DFT results

We ran PET-OMat-S (machine-learned potential) on boron trihydride in Pm-3m and found that its cell volume per atom is 5.5 A^3/atom. Experiment gives BH3 (P21/c) a volume of 9.92 Å³/atom (diffraction).

When Ta2RuAl in I4/mmm is calculated with PET-OMAD-S (machine-learned potential) (remark: doubtful: it relaxed to a cell whose proportions differ from the given one's by over 8%), the lowest q = 0 optical phonon frequency ν_opt (minus sign if imaginary) is 102.7 1/cm.

We ran PBE+D3(BJ) on 2H-carborundum and found that its cell volume per atom is 10.4 A^3/atom. Experimentally, SiC (P63mc) has a volume of 10.34 Å³/atom (diffraction).

We ran PBEsol on alpha-Ta2C in P-3m1 (+3% uniaxial strain along [0001]) and found that its calculated energy gap is 0.00 eV. When unstrained Ta2C (P-3m1) is measured, the band gap is 0 eV (a metal, no gap).

We ran r²SCAN on Zr2HfC2N in P3m1 and found that its cell volume per atom is 12.6 A^3/atom.

When beta-trisilicon tetranitride (started as P63/m) is calculated with HSE06+D3(BJ), the calculated energy gap is 5.78 eV. When Si3N4 (amorphous) is measured, the band gap is 5.0 eV (approximate value).

When indium(III) nitride in Cmc21 is calculated with PBEsol, the Voigt–Reuss–Hill shear modulus is 54.18 GPa, the modulus of elasticity (Hill average) is 143.4 GPa, the νH is 0.323, the speed of sound (longitudinal, polycrystalline) is 5.482 km/s, the aggregate shear-wave velocity VS is 2.802 km/s and the Debye temperature from elastic constants is 374.8 K. Experiment gives InN (P63mc) a Debye temperature of 660 K (calorimetric, fit over narrow temperature range, heat capacity Debye fit).

When fcc Ca in Fm-3m is calculated with PBEsol, the cell volume per atom is 40.6 A^3/atom. Experimentally, it has a volume of 43.34 Å³/atom (diffraction).

When CrB-type nickel monoboride (-0.8% biaxial strain in the (100) plane) is calculated with PBEsol, the a-axis lattice constant is 2.923 Å, the b lattice parameter is 7.244 Å, the unit-cell parameter c is 2.944 Å, the density ρ is 7.407 g/cm³, the mean nearest-neighbour (NN) spacing is 1.919 Å and the shortest B nearest-neighbour distance is 1.775 Å. Experimentally, NiB (Cmcm) has a = 2.925, b = 7.396, c = 2.966 Å (diffraction, on the paper's own axes). Experimentally, unstrained NiB (CrB type, Cmcm) has a density of 7.13 g/cm³.

We ran HSE06 on zincblende Si0.5Ge0.5 and found that its calculated energy gap is 1.11 eV. As measured, Si0.5Ge0.5 (alloy, amorphous) has an optical gap of 1.43 eV (film, hydrogenated a-Si,Ge:H, about 50 at.% Ge, magnetron sputtered, Tauc plot).

When AlAg in P2/m is calculated with EAM (force field) (remark: doubtful: it relaxed to a cell whose proportions differ from the given one's by over 8%), the cell volume per atom is 16.7 A^3/atom. Measurements on AlAg (R-3m) find a volume of 17.18 Å³/atom (diffraction).

When Li3Ga2 in R-3m is calculated with PBEsol, the E_form is -0.34 eV per atom.

We ran PBEsol on zircon-type YAsO4 in I41/amd and found that its Voigt–Reuss–Hill shear modulus is 56.02 GPa, its modulus of elasticity (Hill average) is 147.7 GPa, its elastic constant C11 is 236.8 GPa, its elastic constant C12 is 43.46 GPa and its elastic constant C13 is 93.00 GPa.

When NbTiCN in R3m is calculated with LDA (VWN), the D(E) averaged from about 0.2 eV below to about 0.2 eV above EF is 0.341 states/eV per atom and the average electron speed at the Fermi level is 6.391 10⁵ m/s.

We ran PBE on WC-type tantalum monocarbide and found that its D(E) averaged from about 0.2 eV below to about 0.2 eV above EF is 0.835 states/eV per atom and its average electron speed at the Fermi level is 3.637 10⁵ m/s.

We ran PBEsol on ordered Mg0.5Zn0.5O in P4/mmm (+1.6% biaxial strain in the (110) plane) (remark: without LO-TO splitting) and found that its highest phonon wavenumber at q = 0 (without LO–TO splitting) is 470 1/cm.